PBEsol+D3(BJ) gives MgHg5Te6 (P3m1) (+1.5% uniaxial strain along [11-20]) an average volume per atom of 32.7 A^3/atom.
PBEsol predicts that Ti2Nb3Ru5 (P4/mmm) has an average volume per atom of 14.9 A^3/atom.
PET-OMat-S (machine-learned potential) predicts that monoclinic Co2Cu3NiAl6 (Pm) (+4.5% strain applied along the [001] axis) has an average volume per atom of 12.7 A^3/atom.
r2SCAN predicts that monoclinic Mg2CuF8 (C2/m) has an average volume per atom of 10.8 A^3/atom.
PET-OMat-S (machine-learned potential) gives rhombohedral Nb2Mo5 (R-3m) an average volume per atom of 16.4 A^3/atom.
r2SCAN gives tetragonal Sn2TiPbO6 (P4mm) an average volume per atom of 13.6 A^3/atom.
r2SCAN+D3(BJ) gives monoclinic La2OIBr (C2/m) an average volume per atom of 32.3 A^3/atom.
PBEsol predicts that rhombohedral RbPbCl3 (R-3c) has an average volume per atom of 33.4 A^3/atom.
TM gives LiRhNiGa (F-43m) an average volume per atom of 11.9 A^3/atom.
r2SCAN+D3(BJ) predicts that trigonal W3TaS2Se4Te2 (P3m1) has an average volume per atom of 21.4 A^3/atom.
HSE06 predicts that trigonal Ti2TaV3C4 (P-3m1) has an average volume per atom of 11.5 A^3/atom.
rVV10 gives triclinic C6H4S4 (P-1) an average volume per atom of 14.1 A^3/atom. As measured, it has a volume of 14.46 Å³/atom (100 K, diffraction).
EAM (force field) gives rhombohedral TaCo3 (R-3m) an average volume per atom of 12.3 A^3/atom. When it is measured, the volume is 12.21 Å³/atom (diffraction).
r2SCAN predicts that Ta2W2Ru (I4/mmm) has an average volume per atom of 16.2 A^3/atom.
PET-OMat-S (machine-learned potential) predicts that TiTa4Fe5 (P4/mmm) (-2.4% biaxial strain in the (001) plane) has an average volume per atom of 13.8 A^3/atom.
PBEsol predicts that ilmenite-type NiTiO3 (+2% strain applied along the [0001] axis) has an average volume per atom of 9.9 A^3/atom. In experiments on unstrained NiTiO3 (R-3), the volume is 10.11 Å³/atom (diffraction).
rVV10 gives monoclinic C4H12Br4CuN2 (C2/c) (P = 3 GPa) an average volume per atom of 10.7 A^3/atom.
r2SCAN gives dhcp Al (P63/mmc) (+1.5% equibiaxial strain in (0001)) an average volume per atom of 16.2 A^3/atom. In the lab, unstrained Al (Fm-3m) shows a volume of 16.41 Å³/atom (diffraction).
PBEsol predicts that monoclinic AgGa2S3Cl (Cm) has an average volume per atom of 23.1 A^3/atom.
PBEsol predicts that tetragonal CdPb3Se4 (I-42m) has an average volume per atom of 36.1 A^3/atom.
MS0 predicts that trigonal Mg5ZnS4Te2 (P3m1) has an average volume per atom of 25.5 A^3/atom.
SevenNet-0 (machine-learned potential) gives triclinic Cu3AgPb2Te6 (P1) (+3% strain applied along the [001] axis) an average volume per atom of 32.2 A^3/atom.
PET-OMAD-S (machine-learned potential) gives hexagonal LaNiAl (P-62m) an average volume per atom of 19.2 A^3/atom.
SevenNet-0 (machine-learned potential) predicts that orthorhombic PbGeO4 (Cmmm) has an average volume per atom of 12.1 A^3/atom.